Calculated properties

As measured, unstrained BP (F-43m) has a band gap of 2.2 eV (powder, optical spectroscopy).
Q: What does B1WC give for boron phosphide (BP) [No. 194] (-0.75% biaxial strain in the (0001) plane)?
A: The theoretical Eg is 1.29 eV.

Q: What does PET-OMat-S (machine-learned potential) give for CaPb4Se5 [No. 87]?
A: The elastic constant C44 is 15.22 GPa, the Poisson's ratio νH in the Hill approximation is 0.271, the polycrystalline P-wave velocity is 3.339 km/s, the vt (polycrystal) is 1.870 km/s and the θD from the mean sound velocity is 200.8 K.

Task: estimate the rVV10 result for VSn2S6 [No. 12] (remark: without LO-TO splitting).
Answer: top zone-centre optical mode 306 cm-1

Q: What does GGA-PBEsol give for AuCu4Ag2In2 [No. 12]?
A: The DOS near EF (about ±0.2 eV) is 0.270 states/eV per atom.

Task: estimate the GGA-PBEsol result for chalcopyrite copper aluminium diselenide (+1% uniaxial strain along [001], other dimensions held).
Answer: directionally averaged hole effective mass (harmonic mean) 0.316 m₀, E(ε) − E(0) 0.594 meV/atom and uniaxial stress (+ tensile, − compressive) 0.974 GPa

Task: estimate the r2SCAN-L result for Pb3CdSe4 [No. 123] (+1% biaxial strain in the (100) plane).
Answer: E(ε) − E(0) 1.689 meV/atom and average in-plane normal stress (+ tensile, − compressive) 0.891 GPa

Task: estimate the GGA-PBEsol result for MoCo3Si4 [No. 146] (+0.5% biaxial strain in the (0001) plane).
Answer: DOS near EF (about ±0.2 eV) 0.759 states/eV per atom, E(ε) − E(0) 0.604 meV/atom and average in-plane normal stress (+ tensile, − compressive) 1.644 GPa

Q: What does PBE0 give for NdNbO4 [I41/a]?
A: The magnetic moment per atom is 0.50 μB/atom.

Task: estimate the PET-OMat-S (machine-learned potential) result for RbHf2Cl6 [No. 162] (remark: without LO-TO splitting).
Answer: top zone-centre optical mode 281 cm-1

Experimentally, unstrained ZnTiO3 (R-3) has a band gap of 3.1 eV.
Task: estimate the B1WC result for LiNbO3-type ZnTiO3 [R3c] (+2.25% shear strain between [0001] and [1-100]).
Answer: theoretical direct band gap 4.409 eV

Task: estimate the LDA result for Mn7Pd9 [No. 139].
Answer: magnetic moment per atom 0.25 μB/atom

Q: What does PET-OMat-S (machine-learned potential) give for TaZn3 [P-6m2]?
A: The elastic constant C44 is 52.04 GPa, the Poisson's ratio νH in the Hill approximation is 0.421, the polycrystalline P-wave velocity is 3.517 km/s, the vt (polycrystal) is 1.300 km/s and the θD from the mean sound velocity is 174.5 K.

In experiments on CaTiO3 (Pnma), the shear modulus is 104 GPa (perovskite), the Poisson's ratio is 0.25 (perovskite), the longitudinal speed of sound is 8.84 km/s (perovskite, isotropic aggregate value), the transverse speed of sound is 5.07 km/s (orthorhombic, polycrystal) and the Debye temperature is 750 K.
Task: estimate the rigid-ion Morse (force field) result for orthorhombic calcium titanium oxide.
Answer: Hill shear modulus 101.9 GPa, E_VRH 257.9 GPa, Poisson's ratio νH in the Hill approximation 0.265, polycrystalline P-wave velocity 8.911 km/s, vt (polycrystal) 5.036 km/s and θD from the mean sound velocity 744.5 K

Q: What does HSE06 give for VPd6In [No. 123]?
A: The DOS near EF (about ±0.2 eV) is 0.406 states/eV per atom, the DOS spin polarization near EF is 2.48 % and the maximum atom-resolved spin moment is 1.990 Bohr magnetons.

Task: estimate the PET-OMat-S (machine-learned potential) result for NpAsS [No. 129] (+1.5% biaxial strain in the (001) plane, other dimensions held).
Answer: E(ε) − E(0) 6.535 meV/atom and average in-plane normal stress (+ tensile, − compressive) 3.305 GPa

Task: estimate the r²SCAN result for FeRh3 [No. 194] (on the lattice of NbRh3).
Answer: magnetic moment per atom 1.11 μB/atom

In the lab, unstrained Ta2O5 (Amm2) shows a band gap of 4.0 eV (powder, diffuse reflectance).
Q: What does GGA-PBEsol give for tantalum(V) oxide (Ta2O5) [No. 59] (+1% uniaxial strain along [100])?
A: The theoretical direct band gap is 2.660 eV.

Task: estimate the HSE06 result for Pd2Sn3 [No. 194].
Answer: volume per atom 21.4 Å³ per atom

Task: estimate the GGA-PBEsol result for Ca6HfS8 [Fm-3m] (+3% uniaxial strain along [111]).
Answer: theoretical direct band gap 2.047 eV

Q: What does GGA-PBEsol give for Ru2Co5Ni [No. 139]?
A: The ρ is 10.51 g/cm³, the mean nearest-neighbour distance is 2.492 Å, the lattice parameter along the a axis is 4.997 Å, the unit-cell edge length c is 7.031 Å and the mean Ru-site bond distance (CN = 12) is 2.494 Å.

Task: estimate the r²SCAN result for CsAgGeF6 [No. 149].
Answer: elastic constant C11 42.16 GPa, elastic constant C12 38.46 GPa, elastic constant C13 16.84 GPa, elastic constant C33 24.72 GPa and elastic constant C44 11.15 GPa

Q: What does LDA give for CsSrCaO6Br [No. 146] (remark: doubtful)?
A: The directionally averaged hole effective mass (harmonic mean) is 3.545 m₀.

As measured, Y2CuGe6 (Amm2) has a = 4.107, b = 3.995, c = 20.937 Å (polycrystal, powder X-ray diffraction, on the paper's own axes).
Task: estimate the r²SCAN result for Y2CuGe6 [No. 38] (+1% uniaxial strain along [010]).
Answer: lattice parameter along the a axis 4.081 Å, unit-cell edge length b 4.044 Å, unit-cell edge length c 21.29 Å, ρ 6.401 g/cm³, mean nearest-neighbour distance 2.548 Å and distance from germanium to the closest atom in its first coordination shell 2.313 Å

Q: What does optPBE-vdW give for Hg3Zn5S6Se2 [No. 156]?
A: The theoretical Eg is 0.00 eV.

Task: estimate the MACE-MPA-0 (machine-learned potential) result for W2C [P-31m] (-1% biaxial strain in the (11-20) plane).
Answer: E(ε) − E(0) 4.353 meV/atom and average in-plane normal stress (+ tensile, − compressive) -5.548 GPa

Task: estimate the HISS+SOC result for bismuth oxyselenide (Bi2O2Se) [No. 139] (+1.5% shear strain between [001] and [100]).
Answer: theoretical direct band gap 1.770 eV

Task: estimate the PET-OMat-S (machine-learned potential) result for SrPdFeP2 [No. 22].
Answer: formation energy from the elements -0.72 eV atom⁻¹

Q: What does HSE06 give for HfTiMo2O10 [P-1] (+2.4% uniaxial strain along [001], other dimensions held)?
A: The theoretical Eg is 3.73 eV.

Q: What does r²SCAN give for K2Sn2O5 [C2/m]?
A: The mean Sn-site bond distance (CN = 5) is 2.033 Å.

Q: What does GGA-PBEsol give for Co2HfSi2 [No. 139]?
A: The volume per atom is 13.0 Å³ per atom.

Q: What does r²SCAN give for SrPbIn2Al2Te8 [No. 89]?
A: The θD from the mean sound velocity is 164.9 K.

Task: estimate the r²SCAN result for YMn3Zn9 [No. 12] (remark: not the ground state).
Answer: magnetic moment per atom 0.85 μB/atom